Simulation summary

HgZnS₂ (space group P3m1), (11-20)-plane biaxial strain: +2% | HSE06@PBE | calculated smallest valence-to-conduction band gap at the same k-point 1.262 eV
Cd₄SSeTe₂ (space group P3m1), (0001)-plane biaxial strain: -1.5% | WC | E_strained − E_unstrained 4.183 meV/atom | avg. in-plane stress (+ = tension) -1.129 GPa
BaSrTi₂O₆ (space group P4/mmm), uniaxial strain ε = -1% along [110] | DFT (PBE) | volume 12.6 Å³/atom
Si (space group C2/m), +1.6% biaxial strain in the (001) plane, other dimensions held | DFT (PBEsol) (remark: without LO-TO splitting) | highest-frequency Γ mode without LO–TO splitting 519 cm-1; vs expt.: unstrained Si (diamond cubic, Fd-3m): highest zone-centre phonon = 520 cm⁻¹ (single crystal, micro-Raman)